Calculated properties

DFT-LDA gives TiS2 (P-3m1) a bulk modulus B of 52 GPa. Experimentally, TiS2 (P-3m1) has a bulk modulus of 45.9 GPa.
EAM (force field) gives B11 ZrAg (P4/nmm) (remark: doubtful: it relaxed to a cell whose proportions differ from the given one's by over 8%) an elastic stiffness constant C44 of 62.65 GPa, a Poisson's ratio (Hill) of 0.395, an aggregate compressional wave velocity VP of 4.198 km/s, a transverse acoustic velocity vT in polycrystalline form of 1.751 km/s and an elastic-constant Debye temperature TD of 216.0 K.
PET-OMat-S (machine-learned potential) predicts that In7GaAs6Sb2 (Pm, #6) has a G_VRH of 23.77 GPa and an E_VRH of 60.70 GPa.
HSE03 gives SrPbTi2O6 (P4/mmm, #123) a calculated min. direct gap of 2.537 eV.
DFT (PBE) predicts that hexagonal La2O3 (P-3m1) (+1% uniaxial strain along [0001]) (remark: without LO-TO splitting) has a maximum zone-center phonon frequency (no LO-TO splitting) of 424 cm⁻¹. Experimentally, unstrained La2O3 (P-3m1) has a highest zone-centre phonon of 408 cm⁻¹ (single crystal, Raman spectroscopy).
DFT (PBE) predicts that cubic double perovskite Ba2YTaO6 (uniaxially strained by +2% along [110]) (remark: without LO-TO splitting) has a maximum zone-center phonon frequency (no LO-TO splitting) of 785 cm⁻¹.
DFT (PBEsol) gives rock-salt CaSe (uniaxially strained by -0.75% along [110]) a calculated min. direct gap of 2.784 eV. Experiment gives unstrained CaSe (NaCl type, Fm-3m) a smallest direct gap of 4.9 eV (single crystal, 2 K, direct gap at X point).
SevenNet-l3i5 (machine-learned potential) predicts that SrMg4Ti (P-6m2, #187) (remark: without LO-TO splitting) has a maximum zone-center phonon frequency (no LO-TO splitting) of 320 cm⁻¹.
DFT (PBEsol) predicts that CsPbBrCl2 (P4/mmm, #123) (uniaxial strain ∥ [001]: +2.25%, transverse dimensions constant) has a hole effective mass mh* harmonically averaged over directions of 0.175 m₀, a strain-induced change in total energy of 2.718 meV/atom and a longitudinal stress in uniaxial tension (+) or compression (−) of 1.066 GPa.
DFT (PBEsol) predicts that L10 TiGa (P4/mmm) (-2.4% uniaxial strain along [001]) has a DOS within ~0.2 eV of EF of 0.720 states/eV per atom, a mean Fermi velocity ⟨vF⟩ of 4.220 10⁵ m/s, a strain-induced change in total energy of 3.767 meV/atom and a longitudinal stress in uniaxial tension (+) or compression (−) of -2.881 GPa.
DFT (PBEsol) predicts that a free-standing 2D crystal of WSeTe (in-plane uniaxial ε = +2%, ⊥ shortest lattice translation) has an E_vac − E_CBM of 3.55 eV.
r2SCAN meta-GGA gives ZrTiVN3 (P3m1, #156) a DOS within ~0.2 eV of EF of 0.499 states/eV per atom.
DFT (PBE) gives fluorite-type Al2Cu (under an applied pressure of 20 GPa) a DOS within ~0.2 eV of EF of 0.264 states/eV per atom and a mean Fermi velocity ⟨vF⟩ of 11.57 10⁵ m/s.
DFT-LDA gives TiCo (R-3m) a formation enthalpy of -0.11 eV per atom. Measurements on TiCo (Pm-3m) find a formation enthalpy of -82.6 kJ/mol (298 K, direct synthesis calorimetry).
r2SCAN meta-GGA predicts that wurtzite InN (P63mc) has an elastic stiffness constant C44 of 51.02 GPa, a Poisson's ratio (Hill) of 0.319, an empirically estimated Vickers hardness of 8.595 GPa, an aggregate compressional wave velocity VP of 5.590 km/s, a transverse acoustic velocity vT in polycrystalline form of 2.885 km/s and an elastic-constant Debye temperature TD of 384.6 K. Experimentally, it has a Vickers hardness of 11.2 GPa and a Debye temperature of 660 K (wurtzite, calorimetric, calorimetry). Experimentally, InN (P63mc) has a C44 of 55 GPa (film, grazing-incidence inelastic x-ray scattering).
MACE-MPA-0 (machine-learned potential) predicts that FeCoNiPt (P4/mmm, #123) has an elastic stiffness constant C44 of 128.3 GPa, a Poisson's ratio (Hill) of 0.291, an aggregate compressional wave velocity VP of 5.366 km/s, a transverse acoustic velocity vT in polycrystalline form of 2.911 km/s and an elastic-constant Debye temperature TD of 414.9 K.
PBE+U gives EuPdZn2In2 (Cmcm) a formation enthalpy of -0.39 eV per atom.
DFT (PBEsol) gives Y2TaNbO8 (C2) (+2.4% uniaxial strain along [100]) a strain-induced change in total energy of 3.409 meV/atom and a longitudinal stress in uniaxial tension (+) or compression (−) of 3.651 GPa.
DFT-LDA predicts that a free-standing 2D crystal of GeSb2Se4 (remark: doubtful) has an ionization energy of 4.89 eV.
DFT (PBE) gives beta-LiAlH4 (uniaxially strained by +1% along [001]) a calculated min. direct gap of 3.994 eV.
PW91 gives 3C-SiC ((001) plane strained biaxially by -1%) a volume per atom of 10.4 Å³/atom. Experiment gives unstrained SiC (F-43m) a volume of 10.35 Å³/atom (diffraction).
DFT (PBEsol) gives KBrF6 (R-3) a wavenumber of the lowest-lying optical phonon at the Brillouin zone centre (negative if imaginary) of 51.68 cm⁻¹.
DFT (PBEsol) predicts that ordered ZnS0.5Se0.5 (P3m1, #156) has a lattice constant a of 3.881 Å, a unit-cell edge length c of 25.51 Å, a theoretical density of 4.825 g cm⁻³, a mean distance to the closest neighbouring atom of 2.356 Å and a shortest Zn nearest-neighbor distance of 2.320 Å.
DFT-LDA gives ZrSi7C5Ge3 (Pm, #6) a DOS within ~0.4 eV of EF of 0.128 states/eV per atom.
PBE+D3(BJ) gives NbWS2Te2 (P3m1) (-0.5% uniaxial strain along [1-100]) a volume per atom of 21.4 Å³/atom.
r2SCAN meta-GGA predicts that SnGe2O6 (C222) has a volume per atom of 18.4 Å³/atom.
DFT-LDA gives a free-standing 2D crystal of FeGaO2Cl2 a net magnetic moment μ of 0.00 μB per atom.
HSE06@PBE gives tetragonal CsAuI3 (I4/mmm, #139) (+2.4% biaxial strain parallel to (100), zero out-of-plane strain) a calculated electronic band gap of 1.30 eV. In the lab, unstrained CsAuI3 (I4/mmm) shows a band gap of 1.06 eV (powder, optical absorption edge).
DFT (PBE) predicts that Mg3MnTe4 (P-4m2, #115) (+2.25% biaxial strain parallel to (001), zero out-of-plane strain) has a net magnetic moment μ of 0.00 μB per atom.
PW91 predicts that MnAs2FeO6 (R3m) has a net magnetic moment μ of 0.10 μB per atom.
DFT (PBEsol) predicts that hexagonal FeS (P6_3/mmc, #194) (constrained to the FeSe lattice) (remark: without LO-TO splitting) has a maximum zone-center phonon frequency (no LO-TO splitting) of 211 cm⁻¹.
DFT-LDA gives Mg2TiGeO6 (R3, #146) ((0001) plane strained biaxially by -2%) (remark: doubtful: the differences between the cells may be largely numerical noise or rounding) a hole effective mass mh* harmonically averaged over directions of 1.314 m₀.